crystal, symmetry, case, method, result, observed
NaLa2PS2, "P-3m1, trigonal", compare: mixture, PBEsol, V_0 (PBEsol) 25.49 Å³ per atom; formation energy calculated with the PBEsol functional -1.755 eV/atom, -
Zr2NiAl3, "P6_3/mmc, hexagonal", compare: mixture, PBEsol, V_0 (PBEsol) 16.19 Å³ per atom; formation energy calculated with the PBEsol functional -0.594 eV/atom; maximum local magnetic moment (PBEsol) 0.00 μ_B, -
L12 ZrPt3, -, compare: structure, PBEsol, V_0 (PBEsol) 15.96 Å³ per atom; formation energy calculated with the PBEsol functional -1.057 eV/atom, "volume 15.88 Å³/atom (diffraction); ZrPt3 (P63/mmc): formation enthalpy -552 kJ/mol, or -1.43 eV/atom (298 K)"
ZrPd2Zn, Fm-3m, compare: structure, PBEsol, V_0 (PBEsol) 15.96 Å³ per atom; formation energy calculated with the PBEsol functional -0.658 eV/atom, -